Calculated properties

Q: What does HSEsol give for alpha-calcium pentafluoroaluminate?
A: The formation enthalpy is -3.93 eV/atom.

Task: estimate the r2SCAN result for rhombohedral La2MgVO6 (R-3).
Answer: mean atomic volume 11.9 Å³ per atom

Task: estimate the r2SCAN result for cubic Hf8BC7 (Fm-3m).
Answer: theoretical Eg 0.00 eV

Q: What does r2SCAN give for monoclinic Ta3VO8 (Cm)?
A: The bulk modulus B is 155 GPa.

Task: estimate the r2SCAN result for trigonal TiIr3Al2 (P-3m1) (remark: the magnetic order is undecided).
Answer: maximum on-site magnetic moment 0.30 Bohr magnetons, saturation magnetization 0.13 T, absolute DOS spin polarization at EF 73 % and ferromagnetic stabilization energy relative to the lowest competing magnetic order 3 meV per magnetic atom

Q: What does PBEsol give for interstitial O in ScZr3N4 (Pm-3m)?
A: The binding energy of a single interstitial O atom is 0.45 eV, the lattice volume expansion due to a single oxygen interstitial is 10.7 Å3 and the ΔM_tot of the cell on adding one O atom is 0.00 Bohr magnetons.

Task: estimate the r2SCAN result for orthorhombic Cu2SiSeS2 (Cmc21).
Answer: net magnetization 0.00 μ_B/atom

Q: What does r²SCAN+rVV10 give for a (113)-oriented surface of orthorhombic Cu2CdSiTe2Se2 (Fmm2)?
A: The surface formation energy is 0.52 J/m2.

Task: estimate the r2SCAN result for Ni23B6 (Fm-3m).
Answer: net magnetization 0.00 μ_B/atom

Task: estimate the r²SCAN, with faces that a learned potential relaxed and DFT didn't result for Ti5O8 (P1).
Answer: formation energy of a 5 nm nanoparticle from MLIP-relaxed slabs (no DFT relaxation) -3.060 eV/atom

Q: What does r2SCAN give for hexagonal La3BeAlS7 (P63)?
A: The formation enthalpy is -2.07 eV/atom.

Q: What does r2SCAN give for hexagonal PuGa3 (P63/mmc)?
A: The formation enthalpy is -0.47 eV/atom.

Task: estimate the r²SCAN+rVV10 result for a (110)-oriented surface of tetragonal AgCdInSe3 (I-42d).
Answer: ionization energy 5.87 eV

Task: estimate the PBEsol result for the (311) surface of Ba2ZnTeO6 (Fm-3m).
Answer: surface formation energy 1.10 J/m2

Task: estimate the r2SCAN result for a (320)-oriented surface of orthorhombic ScInN2 (Pna21).
Answer: surface formation energy 1.62 J/m2

Q: What does PBEsol ΔSCF, scaled to measurement give for trigonal Li2BaTe2 (P-3m1)?
A: The estimated energy of the first Ce³⁺ 4f–5d absorption band is 3.13 eV.